Computed values

ordered AlTe$_{0.25}$S$_{0.25}$Se$_{0.5}$, atomically thin sheet by HSE06@PBE → computed band gap 2.17 eV
CoCrO4 (Cmcm), +0.8% biaxial strain in the (010) plane by PBE (remark: doubtful) → density of states within about 0.4 eV of the Fermi level 0.545 states/eV per atom, spin polarisation near the Fermi level -86.52 %
BaMgHfTiO<sub>6</sub> (F-43m, cubic) by PBEsol → formation energy -2.99 eV per atom
rhombohedral BaTiO3 (R3m) by WC → volume 12.8 Å³ per atom; vs experimental value: volume = 12.84 Å³/atom (diffraction)
FeB-type hafnium monosilicide by SCAN → density of states within about 0.4 eV of the Fermi level 0.240 states/eV per atom
CdCl2-type cobalt(II) chloride by rev-vdW-DF2 → density 3.595 g/cm³, mean distance to the nearest neighbour 2.415 Å, lattice constant a 3.479 Å, lattice constant c 17.16 Å, mean distance from the Co site to its 6 nearest neighbours 2.415 Å; vs experimental value: density = 3.36 g/cm³ (hexagonal, 298 K), a = 3.544 Å (CdCl2 type)
Nb4C3N (P-6m2) by LAK (remark: doubtful: it includes the strain energy of another functional's geometry) → energy relative to the Fmm2 order -0.527 meV/atom
indium gallium aluminum nitride InGa<sub>3</sub>Al<sub>4</sub>N<sub>8</sub> (Cm, monoclinic), +0.5% [001] uniaxial strain by r2SCAN → longest distance from N to its first shell of neighbours 2.130 Å, mean transverse strain -0.126 %
beta-SrSi2 (I41/amd) by PBE → density 3.460 g/cm³, mean distance to the nearest neighbour 2.625 Å, lattice constant a 4.465 Å, lattice constant c 13.84 Å, mean distance from the Sr site to its 12 nearest neighbours 3.311 Å; vs experimental value: density = 3.51 g/cm³ (α-ThSi2 type, high-pressure high-temperature synthesised form, X-ray diffraction), a = 4.438, c = 13.83 Å (α-ThSi2 type)
strontium aluminum titanium oxide SrAl<sub>2</sub>TiO<sub>6</sub> (R32, rhombohedral) by AM05 (remark: doubtful) → electron effective mass 1.50 electron masses
Sn<sub>3</sub>Se<sub>5</sub>S, two-dimensional crystal, ε<sub>biax</sub> = +2% in plane by SevenNet-l3i5 (machine-learned potential) → energy relative to the unstrained cell 5.853 meV/atom, mean in-plane stress, positive in tension 1.027 N/m
SnGeSi<sub>8</sub>C<sub>10</sub> (Pm, monoclinic), shear strain of +5.4% between the [001] and [010] directions by GFN1-xTB (tight binding) → hole mass (harmonic mean over directions) 1.335 m_e, energy relative to the unstrained cell 10.69 meV/atom, shear stress 5.483 GPa
Cs (Im-3m), +3% biaxial strain in the (111) plane, other dimensions held by LDA → density of states within about 0.2 eV of the Fermi level 1.272 states/eV per atom, mean Fermi velocity 5.433 10⁵ m/s
hexagonal close-packed rhodium metal by WC → volume 13.7 Å³ per atom; vs experimental value: Rh (Fm-3m): volume = 13.75 Å³/atom (diffraction)
Al<sub>2</sub>B<sub>4</sub>N<sub>5</sub>As (P-3m1, trigonal) by PBE+D3(BJ) → volume 11.5 Å³ per atom
calcium aluminum zirconium oxide CaAl<sub>2</sub>ZrO<sub>6</sub> (R32, rhombohedral), at 4.5 GPa by GLLB-SC → computed smallest direct gap 6.542 eV
Pt-Al compound Pt<sub>2</sub>Al<sub>3</sub> (P-3m1, trigonal) by r2SCAN → lattice constant a 4.210 Å, lattice constant c 5.185 Å, density 9.828 g/cm³, mean distance to the nearest neighbour 2.510 Å; vs experimental value: a = 4.207, c = 5.173 Å (Ni2Al3 type, powder XRD with LaB6 standard); Pt2Al3 (phase not stated): density = 9.862 g/cm³ (phase stable below 1794 K, X-ray)
Ti3NbC4 (P-43m), -2% uniaxial strain along [110] by r2SCAN → density of states within about 0.2 eV of the Fermi level 0.386 states/eV per atom
KNaH<sub>4</sub>N<sub>2</sub> (Pm, monoclinic) by AM05 (remark: doubtful) → hole mass (harmonic mean over directions) 1.194 m_e
InGa2N3 (Cm) by PBE+D3 → electron effective mass 0.09 electron masses
SrTiO<sub>3</sub> (STO) (Amm2, orthorhombic), lattice parameters set to BaTiO<sub>3</sub> values by HSE06 → computed smallest direct gap 4.632 eV; vs experimental value: unstrained SrTiO3 (cubic perovskite, Pm-3m): smallest direct gap = 3.75 eV
InSb (indium antimonide) (P4/mmm, tetragonal), at 0.5 GPa by PBE → density of states within about 0.2 eV of the Fermi level 0.519 states/eV per atom, mean Fermi velocity 11.06 10⁵ m/s
Pb<sub>3</sub>Si<sub>5</sub>Ge<sub>8</sub> (Pmm2, orthorhombic) by PET-MAD-S 1.6 (machine-learned potential) → bulk modulus 61 GPa
CeCo2GeSi (I4mm) by SCAN → computed band gap 0.00 eV
Ge<sub>2</sub>SiN<sub>4</sub> (P2<sub>1</sub>/m, monoclinic), +1.5% equibiaxial strain in (001) by LDA → energy relative to the unstrained cell 6.365 meV/atom, mean in-plane stress, positive in tension 5.894 GPa
Mo-Al compound MoAl<sub>2</sub> (I4<sub>1</sub>/amd, tetragonal), +1% equibiaxial strain in (001) by PBE → computed band gap 0.00 eV; vs experimental value: unstrained MoAl2 (phase not stated): band gap = 0 eV (metallic, no gap)
scandium gallium oxide ScGaO<sub>3</sub> (R3c, rhombohedral) by GW (G0W0 from PBE) → computed smallest direct gap 5.233 eV
Ba<sub>2</sub>ZrSi<sub>2</sub>O<sub>8</sub> (P4bm, tetragonal), -3% equibiaxial strain in (001) by PBE → computed band gap 4.46 eV
Mo-Ag compound MoAg (Cmmm, orthorhombic) by PBE → volume 16.5 Å³ per atom
indium gallium aluminum oxide In<sub>2</sub>GaAlO<sub>6</sub> (P-6m2, hexagonal) by LDA → elastic constant C33 321.6 GPa, elastic constant C44 108.2 GPa, Poisson's ratio (Hill average) 0.314, longitudinal speed of sound in a polycrystal 7.109 km/s, transverse speed of sound in a polycrystal 3.704 km/s, elastic Debye temperature 556.3 K
zirconium tin telluride ZrSnTe<sub>4</sub> (P-3m1, trigonal) by LDA (remark: doubtful: it includes the strain energy of another functional's geometry) → formation energy -0.46 eV per atom
TaMoS<sub>2</sub>Te<sub>2</sub> (P-6m2, hexagonal), +0.8% [0001] uniaxial strain by LDA → volume 20.4 Å³ per atom